DFT results

Ti6SnGeN2 in Amm2, 1/1 superlattice
functional: r²SCAN
cell volume per atom: 14 Å³ per atom

CrWNi6 in P4/mmm, 1/1 superlattice
functional: r²SCAN
cell volume per atom: 11 Å³ per atom

PdAu in P-3m1, 3 + 3 superlattice
functional: r2SCAN-L
cell volume per atom: 17 Å³ per atom

Ba2Ca4SeTe5 in C2/m
functional: PBEsol
cell volume per atom: 34 Å³ per atom

KNaYb2Se4 in P-6m2, 1/1 superlattice
functional: PBEsol
cell volume per atom: 26 Å³ per atom

Na2SiO3 in Cmc21
functional: r2SCAN+rVV10
cell volume per atom: 13 Å³ per atom
experimental value: volume = 12.58 Å³/atom (diffraction)

Hf4Co2NiPt in P-1, 2 + 2 superlattice
functional: MACE-MPA-0 (machine-learned potential)
cell volume per atom: 17 Å³ per atom

Ba2PtCuBi2 in P-6m2
functional: PET-MAD-S 1.6 (machine-learned potential)
cell volume per atom: 31 Å³ per atom

Cd4SeTe3 in P3m1
functional: Stillinger-Weber (force field)
cell volume per atom: 32 Å³ per atom

HfZrRh2Pd2Ag2 in Pmmm, 2/2 superlattice
functional: PBEsol
cell volume per atom: 16 Å³ per atom

Ca2VO3 in P-3m1
functional: MACE-MPA-0 (machine-learned potential)
remark: not the ground state
cell volume per atom: 13 Å³ per atom

Eu4As2O in I4/mmm
functional: HSE12s
cell volume per atom: 27 Å³ per atom
experimental value: volume = 26.57 Å³/atom (diffraction)

BeCu2SiSe2S2 in Amm2, 1/1 superlattice
functional: r²SCAN
cell volume per atom: 18 Å³ per atom

Cu3Ni3C2 in R-3, 2/2 superlattice
functional: PET-OMat-S (machine-learned potential)
cell volume per atom: 10 Å³ per atom

TaNbB4 in P6/mmm, 1/1 superlattice
functional: r²SCAN
cell volume per atom: 9 Å³ per atom

SrY2Se4 in P2/m
functional: HSE06
cell volume per atom: 30 Å³ per atom

Cr6CoRh in Pm-3, 1 + 1 superlattice
functional: MS0
remark: doubtful
cell volume per atom: 12 Å³ per atom

Cu2AlGaO4 in P2/c, 2/2 superlattice
functional: HSE06
cell volume per atom: 10 Å³ per atom

Ti4Cu3Ni3 in Cmme, 2 + 2 superlattice
functional: MACE-MPA-0 (machine-learned potential)
cell volume per atom: 14 Å³ per atom

Pt3PdCoNiGe6 in Pm
functional: HSE12s
cell volume per atom: 15 Å³ per atom

TaTiNb4Mo6 in Cmmm, 1/1 superlattice
functional: r²SCAN
cell volume per atom: 17 Å³ per atom

MgHf2In in P4/mmm
functional: r²SCAN
cell volume per atom: 21 Å³ per atom

TaW2 in Fd-3m
functional: MACE-MPA-0 (machine-learned potential)
cell volume per atom: 17 Å³ per atom

MnVFeSi in F-43m, 1/1 superlattice
functional: PBEsol
remark: not the ground state
cell volume per atom: 11 Å³ per atom

Ir2Sn2SeS in Pc, 2/2 superlattice
functional: r²SCAN
cell volume per atom: 20 Å³ per atom

Co4Pt2Cu3Ni3 in Pmc21, 2/2 superlattice
functional: EAM (force field)
cell volume per atom: 12 Å³ per atom

Ba2Sr2SeSTe2 in Pm, 2 + 2 superlattice
functional: PBEsol
cell volume per atom: 35 Å³ per atom

TaWAs2 in P21/c, 2/2 superlattice
functional: MS-PBEl
cell volume per atom: 17 Å³ per atom

NaPoSeS in P2/c, 2/2 superlattice
functional: r²SCAN
cell volume per atom: 25 Å³ per atom

A15 W3Si in Pm-3n
functional: PBEsol
cell volume per atom: 15 Å³ per atom

HfZr6In in P-6m2
functional: r²SCAN
cell volume per atom: 23 Å³ per atom

YScN2 in P4/nmm, 2/2 superlattice
functional: r²SCAN
cell volume per atom: 13 Å³ per atom